First-principles data

* Mo<sub>3</sub>Al<sub>2</sub>Si<sub>4</sub> (C2): r²SCAN a-axis lattice constant 4.683 angstrom, unit-cell parameter b 8.152 angstrom, cell parameter along the c axis 6.543 angstrom, ρ 6.039 g/cc, average distance from each atom to its closest neighbor 2.537 angstrom, cell angle beta (conventional cell) 90.11 °
* tetragonal SiS<sub>2</sub> (I-42d): r²SCAN a-axis lattice constant 5.543 angstrom, cell parameter along the c axis 8.697 angstrom, ρ 2.292 g/cc, average distance from each atom to its closest neighbor 2.136 angstrom, mean bond length at the S site for 2-fold coordination 2.136 angstrom; vs experiment: a = 5.42, c = 8.718 Å (X-ray diffraction); SiS2 (Ibam): density = 2020 kg/m³ (298 K)
* HfTiMnNi (P4mm): r²SCAN a-axis lattice constant 3.084 angstrom, cell parameter along the c axis 6.051 angstrom, ρ 9.806 g/cc, average distance from each atom to its closest neighbor 2.620 angstrom
* Y<sub>2</sub>NiZnSi<sub>2</sub> (Pmm2), pressure: 5 GPa: r²SCAN a-axis lattice constant 3.957 angstrom, unit-cell parameter b 3.972 angstrom, cell parameter along the c axis 6.904 angstrom, ρ 5.480 g/cc, average distance from each atom to its closest neighbor 2.500 angstrom, shortest bond length from Zn to its first coordination sphere 2.339 angstrom
* hcp Au (P6<sub>3</sub>/mmc): r²SCAN a-axis lattice constant 2.886 angstrom, ρ 18.62 g/cc, average distance from each atom to its closest neighbor 2.886 angstrom, shortest bond length from Au to its first coordination sphere 2.886 angstrom, longest Au bond length in the first coordination shell 2.951 angstrom; vs experiment: a = 2.9, c = 4.88 Å (diffraction); Au (fc cubic, Fm-3m): density = 19.3 g/cm³ (293 K)
* CsTlIn2I4 (P2/m), +0.5% uniaxial strain along [010]: r²SCAN a-axis lattice constant 8.818 angstrom, unit-cell parameter b 5.114 angstrom, cell parameter along the c axis 8.834 angstrom, ρ 4.752 g/cc, average distance from each atom to its closest neighbor 3.540 angstrom, shortest bond length from In to its first coordination sphere 3.474 angstrom
* InAl<sub>4</sub>P<sub>4</sub>Sb (R3m), uniaxial strain ∥ [11-20]: +3%: r²SCAN a-axis lattice constant 4.029 angstrom, cell parameter along the c axis 49.17 angstrom, ρ 3.311 g/cc, average distance from each atom to its closest neighbor 2.403 angstrom, shortest bond length from P to its first coordination sphere 2.356 angstrom, longest P bond length in the first coordination shell 2.528 angstrom
* zinc-blende AlP (F-43m): r²SCAN a-axis lattice constant 5.479 angstrom, ρ 2.341 g/cc, average distance from each atom to its closest neighbor 2.372 angstrom, minimum distance from Al to any other atom 2.372 angstrom; vs experiment: a = 5.463 Å (synthesised from stoichiometric elements, X-ray diffraction), density = 2.4 g/cm³ (cubic, 300 K)
* Pb2SeTe (P4/nmm): r²SCAN a-axis lattice constant 4.504 angstrom, cell parameter along the c axis 12.72 angstrom, ρ 7.991 g/cc, average distance from each atom to its closest neighbor 3.100 angstrom
* HgZn<sub>5</sub>S<sub>6</sub> (P3m1): r²SCAN a-axis lattice constant 3.856 angstrom, cell parameter along the c axis 19.14 angstrom, ρ 4.850 g/cc, average distance from each atom to its closest neighbor 2.346 angstrom
* NiPdAu<sub>2</sub>Sn<sub>8</sub> (I4/mmm): r²SCAN a-axis lattice constant 6.480 angstrom, cell parameter along the c axis 13.32 angstrom, ρ 8.960 g/cc, average distance from each atom to its closest neighbor 2.767 angstrom
* PdNi<sub>2</sub>AgSn<sub>2</sub> (Cmmm): r²SCAN a-axis lattice constant 5.480 angstrom, unit-cell parameter b 9.291 angstrom, cell parameter along the c axis 4.202 angstrom, ρ 8.835 g/cc, average distance from each atom to its closest neighbor 2.624 angstrom, shortest bond length from Pd to its first coordination sphere 2.686 angstrom
* NdPt2 (Fd-3m): PBEsol (remark: doubtful: the cell may not be fully relaxed) a-axis lattice constant 7.642 angstrom, ρ 15.91 g/cc, average distance from each atom to its closest neighbor 2.857 angstrom, mean bond length at the Pt site for 6-fold coordination 2.702 angstrom; vs experiment: a = 7.694 Å (C15 Cu2Mg type)
* scheelite-type ScVO4 (I41/a): r²SCAN a-axis lattice constant 4.851 angstrom, cell parameter along the c axis 10.62 angstrom, ρ 4.250 g/cc, average distance from each atom to its closest neighbor 1.804 angstrom; vs experiment: ScVO4 (I41/amd): density = 3600 kg/m³
* GaAsS₄ (I-4): r²SCAN a-axis lattice constant 5.668 angstrom, cell parameter along the c axis 9.056 angstrom, ρ 3.115 g/cc, average distance from each atom to its closest neighbor 2.200 angstrom, shortest bond length from As to its first coordination sphere 2.183 angstrom, longest As bond length in the first coordination shell 2.183 angstrom
* AgCd<sub>2</sub>AlTe<sub>4</sub> (I-42m), pressure: 4.5 GPa: r²SCAN a-axis lattice constant 6.295 angstrom, cell parameter along the c axis 12.22 angstrom, ρ 5.968 g/cc, average distance from each atom to its closest neighbor 2.637 angstrom, shortest bond length from Te to its first coordination sphere 2.573 angstrom, longest Te bond length in the first coordination shell 2.754 angstrom
* K₂RbOCl (P4/mbm): HSE06 a-axis lattice constant 7.172 angstrom, cell parameter along the c axis 5.560 angstrom, ρ 2.498 g/cc, average distance from each atom to its closest neighbor 2.798 angstrom
* GaAl<sub>2</sub>N<sub>3</sub> (P3m1), +1% (0001) biaxial strain: r²SCAN a-axis lattice constant 3.152 angstrom, cell parameter along the c axis 7.618 angstrom, ρ 4.198 g/cc, average distance from each atom to its closest neighbor 1.902 angstrom, shortest bond length from Ga to its first coordination sphere 1.942 angstrom, longest Ga bond length in the first coordination shell 1.963 angstrom
* ZrAuZn4 (P6/mmm), +0.8% biaxial strain in the (11-20) plane: r²SCAN a-axis lattice constant 4.314 angstrom, cell parameter along the c axis 6.049 angstrom, ρ 9.430 g/cc, average distance from each atom to its closest neighbor 2.617 angstrom, shortest bond length from Zr to its first coordination sphere 2.916 angstrom, longest Zr bond length in the first coordination shell 3.024 angstrom
* Co<sub>2</sub>As<sub>2</sub>O<sub>7</sub> (C2/m), pressure: 15 GPa: HSE06 a-axis lattice constant 6.330 angstrom, unit-cell parameter b 8.081 angstrom, cell parameter along the c axis 4.692 angstrom, ρ 5.344 g/cc, average distance from each atom to its closest neighbor 1.724 angstrom
* TiRuFeGe (F-43m): r²SCAN a-axis lattice constant 5.907 angstrom, ρ 8.940 g/cc, average distance from each atom to its closest neighbor 2.558 angstrom, mean bond length at the Ti site for 8-fold coordination 2.558 angstrom
* Hf<sub>2</sub>ZrTiN<sub>4</sub> (Pmmm): r²SCAN a-axis lattice constant 3.166 angstrom, unit-cell parameter b 4.487 angstrom, cell parameter along the c axis 6.330 angstrom, ρ 10.20 g/cc, average distance from each atom to its closest neighbor 2.212 angstrom
* Ag<sub>2</sub>CdGeS<sub>4</sub> (I-4), +2.25% (001) biaxial strain: HSE06 a-axis lattice constant 5.950 angstrom, cell parameter along the c axis 10.66 angstrom, ρ 4.653 g/cc, average distance from each atom to its closest neighbor 2.367 angstrom, shortest bond length from Ag to its first coordination sphere 2.565 angstrom, longest Ag bond length in the first coordination shell 2.650 angstrom; vs experiment: unstrained Ag2CdGeS4 (orthorhombic, Pmn2_1, Pmn21): density = 4.8334 g/cm³ (X-ray density)
* GaCl<sub>2</sub>I (P-1): HSE06+D3 a-axis lattice constant 6.783 angstrom, unit-cell parameter b 7.014 angstrom, cell parameter along the c axis 7.528 angstrom, ρ 3.210 g/cc, average distance from each atom to its closest neighbor 2.256 angstrom, shortest bond length from Ga to its first coordination sphere 2.129 angstrom
* W<sub>3</sub>S<sub>8</sub>O (Cmmm), pressure: 8 GPa: r²SCAN a-axis lattice constant 8.816 angstrom, unit-cell parameter b 15.23 angstrom, cell parameter along the c axis 4.322 angstrom, ρ 4.715 g/cc, average distance from each atom to its closest neighbor 2.222 angstrom, shortest bond length from O to its first coordination sphere 2.161 angstrom
* InAl<sub>4</sub>N<sub>2</sub>P<sub>3</sub> (R3m): PBEsol a-axis lattice constant 3.639 angstrom, cell parameter along the c axis 44.89 angstrom, ρ 3.325 g/cc, average distance from each atom to its closest neighbor 2.109 angstrom
* Mg<sub>2</sub>HgZn<sub>3</sub>S<sub>6</sub> (P3m1): r²SCAN a-axis lattice constant 3.925 angstrom, cell parameter along the c axis 19.43 angstrom, ρ 4.086 g/cc, average distance from each atom to its closest neighbor 2.378 angstrom
* RbHS (Cmcm), +1% (001) biaxial strain: r²SCAN a-axis lattice constant 5.012 angstrom, unit-cell parameter b 7.278 angstrom, cell parameter along the c axis 8.658 angstrom, ρ 2.493 g/cc, average distance from each atom to its closest neighbor 2.008 angstrom, shortest bond length from S to its first coordination sphere 1.347 angstrom
* GeO<sub>2</sub> (Pna2<sub>1</sub>), uniaxial strain ∥ [100]: -0.5%: r²SCAN a-axis lattice constant 5.121 angstrom, unit-cell parameter b 7.128 angstrom, cell parameter along the c axis 5.053 angstrom, ρ 3.768 g/cc, mean strain normal to the load axis 0.090 %; vs experiment: unstrained GeO2 (amorphous): density = 3.63 g/cm³ (290 K)
* 2H-TaS<sub>2</sub>, uniaxial strain ∥ [1-100]: +1.5%: r2SCAN+D3(BJ) a-axis lattice constant 3.353 angstrom, cell parameter along the c axis 12.09 angstrom, ρ 6.984 g/cc, average distance from each atom to its closest neighbor 2.466 angstrom, shortest bond length from S to its first coordination sphere 2.466 angstrom, longest S bond length in the first coordination shell 2.480 angstrom; vs experiment: unstrained TaS2 (2H, P63/mmc): a = 3.34 Å; unstrained TaS2 (hexagonal, P63/mmc): density = 6.86 g/cm³
* Sr<sub>2</sub>MnO<sub>3</sub> (Immm), uniaxial strain ∥ [010]: +1%: r²SCAN a-axis lattice constant 3.567 angstrom, unit-cell parameter b 3.933 angstrom, cell parameter along the c axis 12.66 angstrom, ρ 5.202 g/cc, average distance from each atom to its closest neighbor 2.141 angstrom, shortest bond length from O to its first coordination sphere 1.953 angstrom
* Hf<sub>4</sub>RhAg (P4/mmm): r²SCAN a-axis lattice constant 3.234 angstrom, cell parameter along the c axis 11.24 angstrom, ρ 13.07 g/cc, average distance from each atom to its closest neighbor 2.910 angstrom, mean bond length at the Ag site for 12-fold coordination 3.079 angstrom